Computed values

Compound & Symmetry & Case & Theory & Remark & Result & observed \\
\hline
monoclinic Zn₂Mg₂SO₃ & #8 & - & DFT-r2SCAN & - & Γ-point frequency of the computational cell's topmost phonon branch 560.0 1/cm; ΔE_mix vs. Cm MgZnS₂ and Cm MgZnO₂ 49.80 meV per atom & - \\
cubic TiCo₂Nb & #225 & - & DFT (LDA) & - & DOS near E_F (about ±0.2 eV) 1.641 states/eV per atom; Fermi velocity averaged over the Fermi surface 2.826 10⁵ m/s; maximum local spin moment 0.000 μB & - \\
trigonal PtZrS₃Te & #156 & - & r2SCAN+D3(BJ) & - & E_f -1.1 eV per atom & - \\
M-YTaO4 & C2/c & +3% uniaxial strain along [100] & PBE0 & - & mean atomic volume 12 Å^3/atom & unstrained YTaO4 (P2/c): volume = 12.21 Å³/atom (diffraction) \\
orthorhombic In₄Au & #68 & - & PBEsol+D3(BJ) & doubtful: it includes the strain energy of another functional's geometry & E_f -0.1 eV per atom & - \\
tetragonal NbTiPb₂O₆ & #123 & - & HISS & - & DOS near E_F (about ±0.2 eV) 0.198 states/eV per atom & - \\
tetragonal AgTiSc & #129 & - & HISS & - & mean atomic volume 19 Å^3/atom & - \\
Ba2SrPbSe4 & P2/m & +2.25% biaxial strain in the (001) plane & evGW0@r2SCAN & - & calculated band gap E_g 3.1 eV & - \\
ZnTlAlSeTe3 & P1 & - & SevenNet-l3i5 (machine-learned potential) & - & isotropic shear modulus μ (Hill approximation) 12.04 GPa; Young's modulus (Voigt–Reuss–Hill average) 31.49 GPa; Poisson's ratio from the Hill-averaged bulk and shear moduli 0.308; longitudinal sound velocity v_l (polycrystalline) 2.782 km/s; transverse wave speed c_T in a polycrystalline solid 1.465 km/s; θ_D from the mean sound velocity 153.5 K & - \\
rhombohedral AuLaGe₂ & #166 & - & DFT-PBEsol & without LO-TO splitting & highest phonon wavenumber at q = 0 (without LO–TO splitting) 187 1/cm & - \\
monoclinic NiPd₂Ag₂ & #10 & - & WC & - & calculated band gap E_g 0.0 eV & - \\
tetragonal Fe₄Y₄BC₃ & #107 & - & r2SCAN+rVV10 & - & mean atomic volume 15 Å^3/atom & - \\
TiAg2 & P4/nmm & - & HISS & doubtful & DOS near E_F (about ±0.2 eV) 0.309 states/eV per atom & - \\
monoclinic SnCdPb₂Se₄ & #10 & - & DFT-HSE06 & - & mean atomic volume 27 Å^3/atom & - \\
hexagonal AuNb₄C₂S & #187 & - & DFT-PBEsol & - & DOS near E_F (about ±0.2 eV) 0.384 states/eV per atom; isotropic shear modulus μ (Hill approximation) 101.9 GPa; Young's modulus (Voigt–Reuss–Hill average) 264.5 GPa; single-crystal elastic constant C11 347.8 GPa; single-crystal elastic constant C12 109.5 GPa; single-crystal elastic constant C13 180.3 GPa & - \\
monoclinic Zn₃Sb₆Se₂S & #8 & - & r2SCAN+D3(BJ) & - & electron effective mass m* 0.25 m0 & - \\
orthorhombic Zn₃Ir₆Mo₂Cr & #65 & - & DFT-HSE06 & - & calculated band gap E_g 0.0 eV & - \\
trigonal Ga₂NbZr₃N₂ & #156 & constrained to the Ti₃NbGa₂N₂ lattice & DFT-r2SCAN & - & lowest optical-branch frequency at the BZ center (negative for an imaginary mode) 94.84 1/cm & - \\
monoclinic AlGa₄Ir₄B & #12 & - & DFT-HSE06 & - & DOS near E_F (about ±0.2 eV) 0.232 states/eV per atom & - \\
trigonal Sn₃Ti₂S₁₀ & #164 & - & r2SCAN+D3(BJ) & - & crystal density 3.973 g/cm^3; mean nearest-neighbour (NN) spacing 2.509 Å; cell length a 3.569 Å; unit-cell parameter c 29.26 Å; mean bond length between the Ti site and its 6 nearest neighbours 2.456 Å & - \\
tetragonal Y₂SiTe & #123 & - & DFT (LDA) & - & B_0 77 GPa & - \\
tetragonal Ga₂MgSe₄ & #111 & - & PBEsol+D3 & - & single-crystal elastic constant C33 54.99 GPa; single-crystal elastic constant C44 25.27 GPa; Poisson's ratio from the Hill-averaged bulk and shear moduli 0.305; longitudinal sound velocity v_l (polycrystalline) 3.939 km/s; transverse wave speed c_T in a polycrystalline solid 2.084 km/s; θ_D from the mean sound velocity 239.0 K & - \\
tetragonal LaAsO₄ & #88 & pressure: 1.5 GPa & DFT-HSE06 & - & calculated band gap E_g 6.3 eV & - \\
orthorhombic PtRhLu & #74 & - & r2SCAN+SOC & - & mean atomic volume 17 Å^3/atom & - \\